First-principles data

| crystal | space group | case | observed | theory | result |
|---|---|---|---|---|---|
| Os4YLa | No. 216 | neutral La vacancy (V_La), 48-atom cell | - | PBEsol | D(E) averaged from about 0.4 eV below to about 0.4 eV above EF 1.134 states/eV per atom |
| skippenite (Bi2Se2Te) | - | S atom occupying a Se lattice site (S_Se), 1 in 14 | undoped Bi2Se2Te (alloy, R-3m): band gap 0.25 eV (ARPES at 10-80 K) | DD-r2SCANH | computed widest gap in the density of states around EF 1.293 eV; computed energy gap between occupied and unoccupied states 1.293 eV |